Simulation summary

When CuIn in R-3m is calculated with PBEsol, the volume is 17.3 Å³ per atom. When InLiO₂ in #187 (under 4 GPa) is calculated with PET-MAD-S 1.6 (machine-learned potential), the volume is 11.9 Å³ per atom. When Cu₃AsP₂Cl₂ in #42 (under 6 GPa) is calculated with PET-OMAD-S (machine-learned potential), the volume is 17.3 Å³ per atom. We ran PBEsol on M'-type TaDyO₄ (-3% uniaxial strain parallel to [010]) (remark: not the ground state) and found that its volume is 12.0 Å³ per atom. In experiments on unstrained TaDyO4 (P2/c), the volume is 12.36 Å³/atom (diffraction).